Simulation summary

MgZn2S2Se (P3m1), neutral Mg vacancy, 24-atom cell; DFT-PBEsol (remark: doubtful: the moment doesn't fit the electron count, so bands are partly filled on this k-mesh); computed largest eigenvalue gap in the neighborhood of the Fermi level: 1.867 eV; computed energy separation between the highest filled and lowest empty states: 0.000 eV
orthorhombic Hf$_{2}$MoO$_{8}$Zr (No. 38); DFT-PBEsol; computed largest eigenvalue gap in the neighborhood of the Fermi level: 1.405 eV; computed energy separation between the highest filled and lowest empty states: 0.558 eV
monoclinic ordered In$_{0.25}$Ga$_{0.75}$N (No. 6), neutral Ga-site vacancy (site 3 of 3), 32-atom supercell; HSE06@PBE; computed largest eigenvalue gap in the neighborhood of the Fermi level: 0.612 eV; computed energy separation between the highest filled and lowest empty states: 0.562 eV; total magnetization of the cell: 3 Bohr magnetons; maximum spin magnetic moment on a single atom: 0.229 Bohr magnetons; vs experimental value: In0.25Ga0.75N (alloy, P63mc): band gap = 2.55 eV (film, 105 nm, 295 K, optical transmission)
SnSi3 (R3m), P substituting for Si (next to 3 Si and 1 Sn), under +3% of biaxial strain in the (0001) plane ({111} on the underlying cubic axes), 1 in 21; PBE0; computed largest eigenvalue gap in the neighborhood of the Fermi level: 0.426 eV; computed energy separation between the highest filled and lowest empty states: 0.000 eV